Simulation summary

MgAu5Ag2 (I4/mmm), +0.75% biaxial strain in the (100) plane by EAM (force field) => mean atomic volume 17 Å³/atom
monoclinic ordered CBr₀.₅I₀.₅ (C2/c, #15) by r²SCAN+D3(BJ) => mean atomic volume 25 Å³/atom
trigonal thallium(I) telluride (Tl₂Te) (P3̄m1, #164), ε_biax = +4.5% in the (0001) plane by DFT (r2SCAN) => mean atomic volume 37 Å³/atom; vs experiment: unstrained Tl2Te (C2/c): volume = 32.68 Å³/atom (293 K, diffraction)
Hg4SSeTe2 (Ama2) by DFT (PBEsol) => mean atomic volume 31 Å³/atom